First-principles data

Within r2SCAN meta-GGA, γ′-Fe3PtN is found to have an atomic volume of 11 A^3/atom.
ordered ZnSe0.25S0.75 [No. 215] was studied in HSE06 hybrid DFT, where its calculated lowest direct bandgap equals 3.04 eV and its calculated SOC-corrected band gap equals 2.98 eV.
La3Pd2Al9 [Immm] was studied in r2SCAN meta-GGA, where its magnetic moment equals 0.0 μB per atom.
Al32B [No. 221] (no spin) was studied in r2SCAN meta-GGA, where its heat of formation equals 0.0 eV/atom.
Within r²SCANh, Bi2O2Te [No. 139] is found to have a calculated band gap of 0.5 eV.
Within the study of doping limits (r²SCAN, against HSE06's band edges), 2H-CuAlO2 [P63/mmc] is found to have a CBM energy minus n-type Fermi-level pinning energy of 1.27 eV, an E_F − E_V at the p-type doping limit of -1.50 eV and a lower of the n-type and p-type doping limits of -1.50 eV.
Ca2FeIr5B2 [No. 127] was studied in r2SCAN meta-GGA, where its D_calc equals 13.40 g/cc, its energy relative to competing phases equals 115 meV per atom, its cohesive energy (E_coh) equals 6.16 eV/atom and its D(E_F) equals 0.26 per eV per atom.
Within DD-RSH-CAM with spin-orbit coupling, ordered Mg0.5Zn0.5S [No. 33] is found to have a calculated band gap of 4.9 eV.
Within r2SCAN meta-GGA, Sm3GaO6 [No. 36] is found to have a self-trapped electron level depth of 2.14 eV and a self-trapping energy of the electron polaron of 0.41 eV.
Within r2SCAN meta-GGA, an interstitial H atom in RuSi2 [No. 64] is found to have a ΔV on adding one H atom of 3.2 Å3 and a net spin moment change of the simulation cell after inserting one hydrogen atom of 0.00 μB.
Within r2SCAN meta-GGA, CuAu2AsO4 [No. 1] is found to have a calculated band gap of 0.3 eV.
Within r2SCAN meta-GGA, Cr3Ir7 [No. 38] is found to have an atomic volume of 14 A^3/atom.
monoclinic CrBr3 was studied in r²SCAN+rVV10 (remark: the magnetic order is undecided), where its max. atomic moment equals 2.84 μB, its J_s equals 0.33 T and its min(E_non-FM) − E_FM equals 0.0 meV per magnetic atom. In the lab, CrBr3 (R-3) shows a saturation magnetisation of 0.339 T (low temperature, T to 0 K). In the lab, CrBr3 (rhombohedral BiI3 type, R-3) shows an ordered moment of 2.83 μB (for Cr, polarized neutron diffraction).
PtGe2 [No. 58] was studied in HSE06 hybrid DFT, where its calculated band gap equals 0.0 eV. In the lab, it shows a band gap of 0 eV (metallic, no gap).
Within r2SCAN meta-GGA, BaAg2SnS4 [No. 23] is found to have a D_calc of 4.90 g/cc, an energy relative to competing phases of -45 meV per atom and a cohesive energy (E_coh) of 3.77 eV/atom. In the lab, it shows a density of 4.99 g/cm³ (orthorhombic, single crystal, X-ray density).
Fe3CoAl [No. 8] was studied in r2SCAN meta-GGA, where its modulus of rigidity (G) equals 85 GPa and its Young's modulus of elasticity equals 216 GPa.
Within ab initio molecular dynamics (r²SCAN+rVV10, at a learned potential's melting point), LaTiSb3 [No. 57] (temperature: melting, phases: both) is found to have a volume per atom of the crystalline phase at the predicted melting temperature (DFT-MD) of 28.01 A^3/atom.
the chalcopyrite CaGeN2(110) surface was studied in HSE06, as a correction to r²SCAN+rVV10, where its HSE06 ionisation potential (IP) for the lowest-energy facet equals 4.95 eV and its E_vac − E_C (HSE06) equals 0.69 eV.
Within r2SCAN meta-GGA, the (107) surface of one-dimensional long-period superstructure PdCu3 [P4/mmm] is found to have a surface formation energy of 1.8 J m⁻².
δ-LiAlO2 was studied in G0W0 with the Bethe-Salpeter equation (from r²SCAN), where its G0W0-BSE energy of the first direct exciton equals 9.41 eV and its calculated exciton binding energy included in the optical gap equals 0.56 eV.
The (100) surface of Pb [Fm-3m] was studied in r2SCAN meta-GGA, where its surface formation energy equals 0.3 J m⁻². Experimentally, Pb (Fm-3m) has a mean surface energy of 0.56 J/m² (generally measured just below the melting point).
Pb4TeCl6 [Imm2] was studied in r²SCAN+rVV10, where its atomic volume equals 27 A^3/atom.
Within r2SCAN meta-GGA, the La2MgSi2(211) surface [No. 127] is found to have a surface formation energy of 1.1 J m⁻².
MnTiO3 [R3c] (elements: metals) was studied in r²SCAN+U, where its E_form of the lowest-energy stoichiometric antisite pair equals 0.63 eV.